Simulation summary

When Cd7S5SeTe (space group R3m) is calculated with DFT-LDA, the calculated energy band gap is 0.00 eV. When the Zr-Ga compound Zr2Ga (space group P63/mmc) is calculated with HSE06 hybrid DFT, the density of states within about 0.2 eV of the Fermi energy is 0.806 states/eV per atom. We ran HSE06 hybrid DFT on Ta4W (space group R-3m) (-4.5% uniaxial strain along [11-20]) and found that its density of states within about 0.2 eV of the Fermi energy is 0.835 states/eV per atom, its strain energy per atom is 24.06 meV per atom and its tension-positive uniaxial stress is -7.970 GPa. We ran HSE06 hybrid DFT on BaCN2 (space group R-3m) and found that its calculated minimum direct energy gap is 5.112 eV. When geikielite (MgTiO3) (space group R-3) (+2% biaxial strain in the (11-20) plane) is calculated with DFT-LDA, the strain energy per atom is 7.634 meV per atom and the mean biaxial stress (tension positive) is 5.995 GPa. When the Mn-Co-In compound Mn2CoIn (space group F-43m) is calculated with r²SCAN+rVV10 (remark: not the ground state), the density of states within about 0.2 eV of the Fermi energy is 0.722 states/eV per atom, the Fermi-surface average of vF is 3.291 10⁵ m/s, the spin polarization P close to the Fermi level is -44.53 % and the maximum site-projected spin moment is 3.774 μ_B. We ran HSE06 hybrid DFT on RhPdO2 delafossite and found that its lowest zone-centre optic mode frequency (negative when imaginary) is 154.1 cm-1. Experiment gives GaP (P63mc) a band gap of 2.19 eV (nanostructure, film, 10 K, photoluminescence excitation). We ran DFT (PBEsol) on wurtzite GaP (-0.8% uniaxial strain along [11-20]) and found that its calculated energy band gap is 1.30 eV. We ran optB86b-vdW on the cesium iridium selenide CsIrSe2 (space group P-3m1) (remark: without LO-TO splitting) and found that its highest optical phonon frequency at Γ is 208 cm-1. We ran PET-OMAD-S (machine-learned potential) on the Ca-Bi compound Ca3Bi2 (space group P-3m1) and found that its maximum zone-centre vibrational frequency of the computational cell is 171.6 cm-1. When Ge4SSe3 (space group R-3m) is calculated with PET-OMat-S (machine-learned potential), the lowest zone-centre optic mode frequency (negative when imaginary) is -112.5 cm-1. When TiN (space group P63/mmc) (started as NiAs type) is calculated with r2SCAN meta-GGA, the ρλ perpendicular to the c-axis is 18.46 10⁻¹⁶ Ω m², the product of resistivity and electron mean free path along the c direction is 6.218 10⁻¹⁶ Ω m² and the E − E_rocksalt is 232.7 meV per atom. We ran HSE06 hybrid DFT on Sn3Te2Se (space group P-3m1) and found that its lowest zone-centre optic mode frequency (negative when imaginary) is -52.39 cm-1. When the zinc mercury telluride ZnHgTe2 (space group P3m1) is calculated with r²SCAN+SOC (remark: doubtful: it includes the strain energy of another functional's geometry), the formation energy from the elements is -0.37 eV atom⁻¹. We ran evGW@r²SCAN on the rhodium bismuth selenide RhBiSe (space group P213) and found that its calculated energy band gap is 0.92 eV. We ran HSEsol on the Hg-Hf-Pd compound HgHfPd (space group P4/nmm) and found that its atomic volume is 18.6 Å³/atom. We ran BLYP+D3(BJ) on Cd7S4Te3 (space group Imm2) (remark: doubtful: it includes the strain energy of another functional's geometry) and found that its formation energy from the elements is -0.57 eV atom⁻¹. We ran HISS on Mg2Pb4TeSSe4 (space group C2/m) and found that its electron effective mass is 0.21 m_0. We ran HISS on Hf4TaNbC6 (space group C2/m) and found that its atomic volume is 11.9 Å³/atom. We ran r2SCAN meta-GGA on Li3ClIBr (space group Cc) and found that its crystal density is 2.824 g cm⁻³, its avg. NN distance rNN is 2.468 angstrom, its lattice constant a is 7.211 angstrom, its unit cell dimension b is 12.59 angstrom, its lattice parameter c is 7.205 angstrom and its cell angle beta (conventional cell) is 108.9 degrees. When BaSrBiI (space group R3m) is calculated with r2SCAN meta-GGA, the atomic volume is 44.4 Å³/atom. We ran HSE06 hybrid DFT on the niobium carbide Nb2C (space group P-3m1) (-3.6% uniaxial strain along [0001]) (remark: without LO-TO splitting) and found that its highest optical phonon frequency at Γ is 655 cm-1. When the tungsten titanium molybdenum sulfide WTiMo2S8 (space group P-6m2) is calculated with HSE06+D3(BJ), the calculated energy band gap is 0.00 eV. We ran rVV10 on SnC2O4 (space group C2/c) and found that its atomic volume is 13.5 Å³/atom. We ran MACE-MPA-0 (machine-learned potential) on the lithium nitride Li3N (space group Pm-3m) (remark: without LO-TO splitting) and found that its highest optical phonon frequency at Γ is 663 cm-1. When Cs2SrCaCl6 (space group Fm-3m) is calculated with r2SCAN meta-GGA (remark: without LO-TO splitting), the highest optical phonon frequency at Γ is 271 cm-1. When BaHfSb2O8 (space group C2/m) is calculated with r2SCAN meta-GGA, the mean Sb-site bond distance (CN = 4) is 1.875 angstrom. We ran WC on Pb4SnSe2Te3 (space group R3m) and found that its calculated minimum direct energy gap is 0.291 eV. When the Co-Pd-Pt compound Co2PdPt5 (space group I4/mmm) (-1.2% uniaxial strain along [001]) is calculated with MACE-MPA-0 (machine-learned potential) (remark: without LO-TO splitting), the highest optical phonon frequency at Γ is 228 cm-1. When the hafnium palladium nickel germanide HfPdNi2Ge2 (space group P4mm) (+3% biaxial strain in the (001) plane) is calculated with r2SCAN meta-GGA, the strain perpendicular to the (001) plane is -3.518 %. We ran MACE-MPA-0 (machine-learned potential) on the hafnium niobium fluoride HfNbF6 (space group Fm-3m) and found that its atomic volume is 19.2 Å³/atom. When the potassium thallium chloride K2TlCl3 (space group Immm) (+1.5% biaxial strain in the (100) plane) is calculated with HSE06 hybrid DFT, the lattice constant a is 4.467 angstrom, the unit cell dimension b is 6.496 angstrom, the lattice parameter c is 13.82 angstrom, the crystal density is 3.222 g cm⁻³, the avg. NN distance rNN is 3.187 angstrom and the minimum first-shell coordination distance d_min of Tl is 3.248 angstrom.